First-principles data

* NaLiAs$_{2}$F$_{12}$ (No. 166): PET-MAD-S 1.6 (machine-learned potential) (remark: without LO-TO splitting) maximum zone-center phonon frequency (no LO-TO splitting) 753 cm^-1
* Sc$_{2}$F$_{3}$Cl$_{3}$ (No. 187), in the Lu$_{2}$F$_{3}$Cl$_{3}$ lattice: DFT (PBEsol) (remark: doubtful) mean nearest-neighbour distance 2.412 Å, avg. NN distance at the Sc site (5 neighbors) 2.456 Å
* AgTaO$_{3}$ (No. 167): DFT (PBEsol) density 9.345 g/cc, mean nearest-neighbour distance 2.066 Å, unit-cell parameter a 5.478 Å, length of lattice vector c 13.82 Å, avg. NN distance at the Ag site (6 neighbors) 2.590 Å; vs experiment: AgTaO3 (perovskite type): density = 9.244 g/cm³ (X-ray cell volume)
* MnS2 (Fd-3m): DFT (PBEsol) DOS near E$_{F}$ (about ±0.4 eV) 0.395 states/eV per atom, DOS spin polarization near E$_{F}$ -9.47 %, largest local magnetic moment (spin contribution) 2.626 Bohr magnetons; vs experiment: MnS2 (Pa-3): ordered moment = 5 μB (for Mn, 4.2 K)
* zincblende AlAs, -2.4% strain applied along the [001] axis: GW (G0W0@PBE) calculated bandgap energy 1.84 eV; vs experiment: unstrained AlAs (F-43m): band gap = 2.16 eV
* TiNbSiGe (No. 47): PET-OMat-S (machine-learned potential) Voigt–Reuss–Hill shear modulus 52.39 GPa, Hill Young's modulus E$_{H}$ 139.5 GPa
* MgCd (No. 156), biaxial ε$_{∥}$ = +1.5%, (0001) plane: PBE+SOC calculated bandgap energy 0.00 eV
* L10 ZnPd (P4/mmm), on the lattice of FePd: DFT (PBE) DOS near E$_{F}$ (about ±0.2 eV) 0.275 states/eV per atom, mean Fermi speed 10.10 10⁵ m/s
* VZn$_{3}$ (No. 221): WC K$_{0}$ 134 GPa
* Sc$_{2}$InN$_{3}$ (No. 164): rSCAN average volume per atom 11.8 Å^3/atom
* In$_{2}$AlAs$_{2}$Sb (No. 156): revPBE+D3(BJ) average volume per atom 28.1 Å^3/atom
* monoclinic InSe: DFT-LDA calculated lowest direct bandgap 0.880 eV; vs experiment: InSe (layered): smallest direct gap = 1.42 eV (optical)